We ran PBE on neutral V$_{\mathrm{Sb}}$ in a sheet of Bi1 Sb1 Se1 Te2 (35-atom supercell) (remark: doubtful) and found that its net magnetic moment of the simulation cell (spin only) is 0.925 Bohr magnetons.
When the (010) surface plane of Fe5 Ni1 in No. 65 (18.1 Å thin film) is calculated with PBE, the surface energy is 2.45 J/m^2.
When Se substituting for Sb in Ba2AgSb in Fm-3m (1 in 8) is calculated with PBEsol, the lattice constant a is 8.176 Å, the average distance from the dopant site to its 8 nearest neighbors is 3.492 Å and the relative variation of the volume per atom is -1.172 %.
When Li2 Mg2 O5 Sr2 in No. 164 is calculated with HSE06@PBE, the calculated widest gap in the density of states around E$_F$ is 5.018 eV and the calculated HOMO-LUMO energy gap ΔE$_{HL}$ is 5.018 eV.
We ran LDA on Pt$_{\mathrm{Au}}$ in Au1 Pd1 in No. 166 (substitution level 1/16) (remark: doubtful) and found that its N(E) within ~0.4 eV of E$_F$ is 0.715 states/eV per atom.
We ran r2SCAN on O$_{\mathrm{N}}$ (next to 3 Al and 1 Ga) in Al1 Ga5 N3 P3 in No. 156 (substitution level 1/9) and found that its substitution energy is -1.67 eV.
We ran r2SCAN on a neutral C interstitial in Hf2TiC3 in P-3m1 (24-atom cell, from the pure elements) and found that its ΔE$_f$ is 3.23 eV.
We ran PBEsol on neutral Hf$_{\mathrm{Ti}}$ in ordered Hf$_{0.5}$Ti$_{0.5}$O$_2$ in No. 113 (24-atom supercell) and found that its average outward movement of the atoms coordinating the defect site is 0.083 Å and its maximum change in position of a host atom is 0.118 Å.
When the (100) surface plane of Ni1 Si2 Ti1 in No. 59 (5.8 Å thin film) is calculated with LDA (remark: doubtful: it includes the strain energy of another functional's geometry), the surface energy is 1.63 J/m^2.
We ran LDA on rhombohedral ZnIn$_2$S$_4$ in No. 160 and found that its calculated smallest valence-to-conduction band gap at the same k-point is 0.436 eV. In the lab, it shows a band gap of 2.86 eV (single crystal, optical absorption at room temperature).
We ran PBE+D3(BJ) on an ultrathin sheet of Hf1 S8 Sn1 Zr2 in No. 8 (1-layer-thick film) and found that its harmonic mean of the directional hole effective masses is 0.386 m_0.
We ran r2SCAN on O1 S2 W1 in No. 123 and found that its cell volume per atom is 20.8 Å3/atom.
When neutral O$_{\mathrm{i}}$ in La1 Nb2 O8 Sc1 in No. 82 (24-atom supercell) is calculated with PBE, the calculated widest gap in the density of states around E$_F$ is 2.239 eV and the calculated HOMO-LUMO energy gap ΔE$_{HL}$ is 0.000 eV.
When the (010) surface plane of O4 Ti1 V1 in No. 65 (9.9 Å thin film) is calculated with PBE, the work function Φ is 5.38 eV.
We ran PBEsol on the (11$\bar{2}$0) surface plane of wurtzite ZnS in No. 186 (11.3 Å thin film) and found that its valence band maximum below the vacuum level is 6.12 eV. Measurements on ZnS (phase not stated) find an ionisation energy of 7.5 eV (photothreshold).
When neutral V$_{\mathrm{Pt}}$ in Li1 Mg2 Pt1 in No. 225 (32-atom supercell, referenced to the pure elements) is calculated with PBEsol, the ΔE$_f$ is 2.74 eV.